VNi2Ga intermetallic (P6_3/mmc) was studied in PBEsol+DMFT, where its largest local d moment surviving at long times in the paramagnet equals 0.446 μ_B and its largest instantaneous d-shell magnetic moment equals 2.015 μ_B.
LaCO3F (P-62m) was studied in DFT-PBEsol, where its atomic volume equals 12 Å³/atom.
BeZnHg3Te5 (beryllium zinc mercury telluride) (P1) was studied in DFT-r2SCAN, where its directionally averaged hole effective mass (harmonic mean) equals 0.149 m_0 and its formation energy referenced to the I-4 phases of BeZn4Te5 and BeHg4Te5 equals 3.204 meV atom⁻¹.
Within DFT-HSE06, ordered In0.5Ga0.5Sb (Pmc2_1) (remark: doubtful: it includes the strain energy of another functional's geometry) is found to have a ΔH_f of -0.2 eV/atom.
Within DFT-r2SCAN, a neutral magnesium vacancy (6-fold site) in Mg5AuZn2 intermetallic (Fmmm) (32-atom supercell, referenced to the pure elements) is found to have an energy of formation of 0.8 eV.
Within DFT (LDA), a neutral gallium vacancy (site 4 of 4) in ordered In0.2Ga0.8As0.2Sb0.8 (Cm) (30-atom supercell, referenced to the pure elements) (remark: doubtful: it includes the strain energy of another functional's geometry) is found to have an energy of formation of 2.4 eV.
Within r2SCAN+rVV10, a zinc dopant on a nickel site (next to 6 Co and 6 Ni) in Co3Ni3Cu4 intermetallic (P3m1) (11.1% Zn doping) is found to have an average DOS within approximately ±0.4 eV of the Fermi level of 0.700 states/eV per atom, an electron spin polarization in an energy window around E_F of -52.01 %, a total magnetization of the cell of 20.15 μ_B and a maximum local spin moment of 1.974 μ_B.
ordered Zr0.25Ti0.75V2 (P3m1) was studied in AM05, where its average DOS within approximately ±0.4 eV of the Fermi level equals 1.802 states/eV per atom.
The (10-11) surface plane of Nb7Ir6 intermetallic (R-3m) (13.4-Å-thick slab) was studied in v2-sregTM, where its work function Φ equals 4.5 eV.
Fe4Pt2Pd3 intermetallic (C2/m) was studied in EAM (force field) (remark: without LO-TO splitting), where its top zone-centre optical mode equals 236 cm^-1.
Within DFT-HSE06, Hf5ZrS3 (R3) is found to have a computed energy gap of 0.0 eV.
Within SCAN+rVV10, Ca6VS4O4 (I4/mmm) is found to have an average DOS within approximately ±0.4 eV of the Fermi level of 0.185 states/eV per atom, an electron spin polarization in an energy window around E_F of 100 % and a maximum local spin moment of 1.041 μ_B.
A neutral native silver interstitial in Ag14GaSn intermetallic (Amm2) (32-atom host supercell) was studied in r2SCAN+D3(BJ)-ATM, where its average DOS within approximately ±0.4 eV of the Fermi level equals 0.241 states/eV per atom.
A gadolinium dopant on a niobium site in B-Nb2O5 (1 of 8 replaced) was studied in HLE17, where its total magnetization of the cell equals 9 μ_B and its maximum local spin moment equals 6.651 μ_B.
Within Hartree-Fock, a neutral Cs vacancy in Cs2NiCl5 (I4mm) (32-atom cell) is found to have a total magnetization of the cell of 3 μ_B and a maximum local spin moment of 1.815 μ_B.
Sr2GeSe4 (Ama2) was studied in r2SCAN+rVV10, where its computed largest energy gap near the Fermi level equals 2.122 eV and its computed electronic gap between occupied and empty levels equals 2.122 eV. Experimentally, it has a band gap of 2.0 eV (optical).
Within SOGGA, Si substituting for Sn in chalcopyrite CdSnAs2 (I-42d) (1 in 10) (remark: doubtful: the k-points may have missed a band edge, or a crossing of bands) is found to have a computed electronic gap between occupied and empty levels of 0.124 eV.
Within DFT-r2SCAN, the (10-10) surface plane of CaPt2In intermetallic (P6_3/mmc) (7.9-Å-thick slab) is found to have a mean distance to the closest neighbouring atom of 2.729 Å, an extent of the slab's atomic coordinates along the surface normal of 6.287 Å and a closest atom–atom distance of 2.610 Å.
Within BEEF-vdW, Pt6NbAl8 (Cm) (close pair) (remark: doubtful: it includes the strain energy of another functional's geometry) is found to have an E_int of the pair (< 0 for attraction) of -0.736 eV.
The (001) surface of YbNi4As2 (P42/mnm) (7.4 Å film) was studied in DFT-HSE06, where its computed energy gap equals 0.0 eV. In experiments on bulk YbNi4As2 (P42/mnm), the band gap is 0 eV (a metal, no gap).
ThNAt (P4/nmm) was studied in optB86b-vdW (remark: doubtful: it includes the strain energy of another functional's geometry), where its ΔH_f equals -1.9 eV/atom.
The (001) surface of SrSeO3 (P21/m) (6.2 Å film) was studied in DFT-PBEsol, where its electron affinity equals 1.2 eV.
Within DFT-r2SCAN, neutral carbon at an interstitial site in NiAg2Cu5 intermetallic (Pmmm) (32-atom host supercell) is found to have an average DOS within approximately ±0.4 eV of the Fermi level of 0.351 states/eV per atom.
Within PET-OMAD-S (machine-learned potential), Ti5In2Sb (titanium indium antimonide) (I4/mmm) is found to have an atomic volume of 18 Å³/atom.